DFT results

[DFT-r2SCAN] TiWRu2 in Pmma: density of states N(E) averaged over approximately EF ± 0.2 eV = 0.563 states/eV per atom
[revPBE] Fe2Ni in P-3m1, under biaxial strain of +0.75% in the (10-10) plane: density of states N(E) averaged over approximately EF ± 0.2 eV = 1.181 states/eV per atom, Fermi-surface average of vF = 2.722 10⁵ m/s, spin polarization near the Fermi level = -57.13 %, maximum atom-resolved spin moment = 2.510 μB
[DFT-PBE] gamma-TiCu in P4/nmm: E_form = -0.16 eV atom⁻¹ [expt.: formation enthalpy = -19.2 kJ/mol (powder, high-temperature calorimetry)]
[optB88-vdW] PbSnSTe in P4/mmm, at 2 gigapascals: average volume per atom = 30.2 Å³ per atom
[DFT-PBE] Ba2HfZrTe6 in P-3m1: average volume per atom = 34.9 Å³ per atom
[DFT-PBEsol] BaFe2P2 in I4/mmm, at 10 gigapascals: density of states N(E) averaged over approximately EF ± 0.2 eV = 0.470 states/eV per atom
[PBE0@PBE] NaCl-type lithium bromide: calculated Eg^dir = 7.064 eV [expt.: band gap = 7.6 eV]
[PBE+rVV10L] PbCd2S3 in Cmmm: density of states N(E) averaged over approximately EF ± 0.2 eV = 0.103 states/eV per atom
[DFT-PBE] SnZnTeSe in R3m: VRH shear modulus G = 18.23 GPa, Young's modulus (Voigt–Reuss–Hill average) = 46.22 GPa, Poisson's ratio (Hill) = 0.268, longitudinal sound speed in the polycrystalline material = 3.228 km s⁻¹, isotropic aggregate VS = 1.817 km s⁻¹
[DFT (LDA)] Tl4Ga4S3Se5 in P3m1, -2% biaxial strain in the (0001) plane: energy relative to the unstrained structure = 5.254 meV per atom, mean in-plane stress (negative in compression) = -1.795 GPa
[PW91] rock-salt boron monophosphide: density of states N(E) averaged over approximately EF ± 0.2 eV = 0.370 states/eV per atom, Fermi-surface average of vF = 11.12 10⁵ m/s
[DFT-PBE] Ga3AlP2As2 in Pm, under biaxial strain of -1.6% in the (001) plane: average volume per atom = 21.7 Å³ per atom